First-principles data

formula  space group  functional  result  experimental value
Ca₃Ge₂Si₂  Immm  r2SCAN meta-GGA  real permittivity ε′ at 633 nm 4.2; ε2 at 633 nm 6.0  -
Cu₅Si  Cm  r2SCAN meta-GGA  stiffness matrix element C11 239 GPa; stiffness matrix element C12 124 GPa; stiffness matrix element C13 131 GPa; stiffness matrix element C22 213 GPa; stiffness matrix element C23 142 GPa; stiffness matrix element C33 216 GPa  -
Ti6CuZn5  Cmmm  r2SCAN meta-GGA  atomic volume 15 Å^3/atom  -
Cu2CrS4  P-42m  r2SCAN+rVV10  bulk modulus B0 33 GPa  -
ScTe₂  C2/m  r2SCAN+rVV10  bulk modulus B0 62 GPa  -
AuCu₃Sc₄  Pmmm  r2SCAN meta-GGA  average Bader volume of Sc 11.5 Å³; average Bader volume of Cu 22.4 Å³; average Bader volume of Au 28.0 Å³  -
Ga₅Zn₃Sr₂  Ibam  r2SCAN meta-GGA  spectral extent of optical hyperbolicity 0.00 eV; mean interband ε″ (800–2500 nm) 24  -
Sr2Pd4CuAs3  P-4m2  r2SCAN meta-GGA  size of the Cu NMR quadrupolar coupling CQ 15.3 MHz; highest Cu NQR frequency 7.67 MHz  -
Li₂BrCl  P4̄m2  r2SCAN meta-GGA  atomic volume 23 Å^3/atom  -
NiCaAs₂  I4̄m2  r2SCAN meta-GGA  E_f -0.7 eV atom⁻¹  -
ReCO₄N₃H₆  P1̄  r2SCAN+rVV10  mean Bader charge on rhenium atoms 2.93 e; mean Bader charge on carbon atoms 1.86 e; mean Bader charge on oxygen atoms -0.95 e; mean Bader charge on nitrogen atoms -1.31 e; mean Bader charge on hydrogen atoms 0.49 e  -
ilmenite NaBiO3  R-3  r2SCAN + spin-orbit coupling  r2SCAN-calculated gap including spin-orbit effects 1.75 eV  band gap = 2.6 eV
C16H12I2N4O2  P-1  r2SCAN+rVV10  atomic volume 12 Å^3/atom  -
Bi₂Pd₃S₂  C2/m  r2SCAN meta-GGA  bulk modulus B0 60 GPa  -
EuSrBr₂F₂  P4mm  r2SCAN+rVV10  theoretical Eg (direct) 1.38 eV  -
InTi₂Hf₃  Cmmm  r2SCAN meta-GGA  stiffness matrix element C11 136 GPa; stiffness matrix element C12 68.2 GPa; stiffness matrix element C13 108 GPa; stiffness matrix element C22 145 GPa; stiffness matrix element C23 90.1 GPa; stiffness matrix element C33 131 GPa  -